Calculated properties

| compound | symmetry | functional | volume [Å³/atom] | experiment |
|---|---|---|---|---|
| C₇H₅KO₅S | No. 2 | r2SCAN+rVV10 | 10.9 | volume = 11.54 Å³/atom (293 K, diffraction) |
| Ca2 La1 Mn3 O9 | No. 62 | r2SCAN+U | 10.9 | - |
| Ca2 Rh1 | No. 139 | r2SCAN+rVV10 | 26.5 | - |
| C3 Cs1 Mn1 N3 S3 | No. 14 | r2SCAN | 22.6 | volume = 21.68 Å³/atom (50 K, diffraction) |
| cubic perovskite LaNiO₃ | - | r2SCAN+U | 11.2 | LaNiO3 (R-3c): volume = 11.25 Å³/atom (diffraction) |
| Ir3 Ti2 V1 | No. 47 | r2SCAN | 14.5 | - |
| Fe9 Ga7 O24 | No. 1 | r2SCAN+U | 10.5 | - |
| La1 S4 Th3 | No. 65 | r2SCAN | 23.9 | - |